First-principles data

When Sn4Se5S3 in Cm (+3% uniaxial strain along [001]) is calculated with DFT (LDA), the calculated smallest direct gap is 0.752 eV.

Experiment gives SiO2 (P42/mnm) an optical gap of 8.75 eV (single crystal, 290 K, optical absorption threshold). When SiO<sub>2</sub> in P6<sub>2</sub>22, hexagonal is calculated with B3LYP, the calculated smallest direct gap is 7.760 eV.

We ran HSEsol on CSiO<sub>4</sub> in Imm2, orthorhombic and found that its calculated smallest direct gap is 7.366 eV.

When ordered In<sub>0.5</sub>Al<sub>0.5</sub>Sb in R3m, rhombohedral is calculated with GW (G₀W₀@PBE), the calculated smallest direct gap is 0.787 eV.

Experiment gives CaS (Fm-3m) a smallest direct gap of 5.34 eV (NaCl type, single crystal, 2 K, direct gap at X point). We ran TASK on B1 CaS and found that its calculated smallest direct gap is 4.570 eV.

When a sheet of Mg<sub>2</sub>Cd<sub>2</sub>I<sub>5</sub>Cl<sub>3</sub> (in-plane strain: +1%, biaxial) is calculated with DFT-PBEsol, the calculated smallest direct gap is 2.214 eV.

When Mg<sub>2</sub>Cd<sub>2</sub>Se<sub>3</sub>Te in Cm, monoclinic (+2.4% biaxial (001) strain at constant perpendicular cell length) is calculated with HSE06@PBE, the calculated smallest direct gap is 1.638 eV.

We ran DFT-PBEsol on LiLaTe<sub>2</sub>O<sub>8</sub> in I-4, tetragonal and found that its calculated smallest direct gap is 2.170 eV.

Experiment gives unstrained BaZrO3 (cubic perovskite, Pm-3m) a smallest direct gap of 4.89 eV (UV-visible transmittance). When cubic BaZrO3 in Pm-3m (+1.2% uniaxial strain along [111]) is calculated with DFT (LDA), the calculated smallest direct gap is 3.285 eV.

When InB<sub>2</sub>AlN<sub>4</sub> in P-4m2, tetragonal is calculated with HSEsol, the calculated smallest direct gap is 3.116 eV.

We ran GW (G₀W₀@PBE) on ScIn<sub>2</sub>GaO<sub>6</sub> in P-6m2, hexagonal and found that its calculated smallest direct gap is 3.020 eV.

When ordered InSe<sub>0.5</sub>S<sub>0.5</sub> in P-6m2, hexagonal ((0001) plane strained biaxially by +0.75%) is calculated with PBE0@PBE, the calculated smallest direct gap is 1.705 eV.

As measured, BN (hexagonal (h-BN), P63/mmc) has a smallest direct gap of 6.45 eV (film, doped, 300 K, photocurrent excitation spectroscopy). We ran GLLB-SC on hexagonal BN (ε = +1.5% along [1-100], all other strain components zero) and found that its calculated smallest direct gap is 6.285 eV.

We ran DFT-PBE on Mg2ZnO3 in Immm (+4.5% biaxial strain in the (001) plane) and found that its calculated smallest direct gap is 2.819 eV.

In experiments on unstrained AlSb (F-43m), the smallest direct gap is 2.21 eV (298 K). We ran GLLB-SC on zinc-blende AlSb ([111] axis strained uniaxially by -1%) and found that its calculated smallest direct gap is 2.384 eV.

When K2AgGaF6 in Fm-3m is calculated with HSE06@PBE, the calculated smallest direct gap is 4.120 eV.

In the lab, ZrO2 (monoclinic, P21/c) shows a smallest direct gap of 5.3 eV (electron energy loss spectroscopy). We ran r2SCAN+rVV10 on cubic ZrO2 in Fm-3m and found that its calculated smallest direct gap is 4.263 eV.

When Ag<sub>5</sub>AsS<sub>4</sub> in Cmc2<sub>1</sub>, orthorhombic is calculated with HSEsol, the calculated smallest direct gap is 1.659 eV.

When ordered Hf<sub>0.5</sub>Zr<sub>0.5</sub>S<sub>2</sub> in I4<sub>1</sub>/a, tetragonal is calculated with DFT (LDA), the calculated smallest direct gap is 1.005 eV.

We ran HSE06@PBE on YInGa<sub>2</sub>O<sub>6</sub> in R3, rhombohedral ((10-10) plane strained biaxially by +2%) and found that its calculated smallest direct gap is 3.610 eV.

When Al2 Ga1 In1 O6 in R3 (biaxial ε$_{∥}$ = -2.4%, (0001) plane) is calculated with SCAN, the calculated smallest direct gap is 3.980 eV.

We ran DFT (LDA) on hexagonal GeSb4Te7 in P-3m1 (+2% biaxial strain in the (0001) plane, other dimensions held) (remark: doubtful: the gap is so narrow that the bands may be crossed or inverted) and found that its calculated smallest direct gap is 0.047 eV.

When Rb<sub>3</sub>K<sub>3</sub>Cu<sub>2</sub>O<sub>2</sub> in P-4m2, tetragonal is calculated with DFT-PBEsol, the calculated smallest direct gap is 0.237 eV.

In the lab, unstrained GaN (hexagonal, P63mc) shows a band gap of 3.36 eV (300 K). We ran HSE06@PBE on wurtzite GaN in P6<sub>3</sub>mc, hexagonal ([0001] axis strained uniaxially by -0.5%) and found that its calculated smallest direct gap is 3.245 eV.